Calculated properties

r²SCAN run on BC2V6 (#148), (0001) in-plane biaxial strain of -1% finished: unit cell dimension a = 4.968 Å, unit cell dimension c = 13.66 Å, ρ = 5.811 g/cm^3, mean distance to the closest neighbouring atom = 2.025 Å, smallest first-neighbour distance of boron = 2.061 Å, longest B bond length in the first coordination shell = 2.061 Å
r²SCAN run on ZnCu2GeTe4 (#40), uniaxial strain ∥ [010]: +0.75% finished: unit cell dimension a = 8.527 Å, unit-cell parameter b = 8.595 Å, unit cell dimension c = 11.92 Å, ρ = 5.898 g/cm^3, mean distance to the closest neighbouring atom = 2.581 Å, smallest first-neighbour distance of zinc = 2.627 Å [measured: unstrained ZnCu2GeTe4 (stannite, I-42m): density = 6.067 g/cm³ (300 K, X-ray)]
r²SCAN run on ZrPdF6 (#148), 4.5 GPa finished: unit cell dimension a = 4.952 Å, unit cell dimension c = 14.79 Å, ρ = 4.942 g/cm^3, mean distance to the closest neighbouring atom = 2.027 Å, smallest first-neighbour distance of zirconium = 2.012 Å, longest Zr bond length in the first coordination shell = 2.012 Å
r²SCAN run on Li6UO6 (R-3m), +3% biaxial strain in the (0001) plane finished: unit cell dimension a = 8.619 Å, unit cell dimension c = 7.245 Å, ρ = 4.015 g/cm^3, mean distance to the closest neighbouring atom = 1.980 Å, smallest first-neighbour distance of oxygen = 1.969 Å, longest O bond length in the first coordination shell = 2.106 Å [measured: unstrained Li6UO6 (R-3m): a = 8.338, c = 7.352 Å (diffraction)]
r²SCAN+D3(BJ) run on InGeS3 (#12), 0.5 GPa finished: unit cell dimension a = 12.25 Å, unit-cell parameter b = 3.620 Å, unit cell dimension c = 10.02 Å, ρ = 4.242 g/cm^3, mean distance to the closest neighbouring atom = 2.308 Å, smallest first-neighbour distance of germanium = 2.217 Å
r²SCAN run on ordered Mg0.5Zn0.5S0.5Se0.5 (#10) finished: unit cell dimension a = 6.454 Å, unit-cell parameter b = 3.720 Å, unit cell dimension c = 6.461 Å, ρ = 4.560 g/cm^3, mean distance to the closest neighbouring atom = 2.608 Å, conventional unit-cell parameter β = 109.6 degrees
HSE run on ordered Mg0.25Hg0.25Zn0.5Te (#38), (010) in-plane biaxial strain of -2% finished: unit cell dimension a = 4.375 Å, unit-cell parameter b = 9.050 Å, unit cell dimension c = 12.49 Å, ρ = 5.814 g/cm^3, mean distance to the closest neighbouring atom = 2.686 Å, smallest first-neighbour distance of magnesium = 2.753 Å
r²SCAN run on Ba4SrPbN2Bi2 (#65) (remark: doubtful: two programs disagree under PBEsol) finished: unit cell dimension a = 10.51 Å, unit-cell parameter b = 11.08 Å, unit cell dimension c = 5.487 Å, mean bond length between the Pb site and its 2 nearest neighbours = 2.706 Å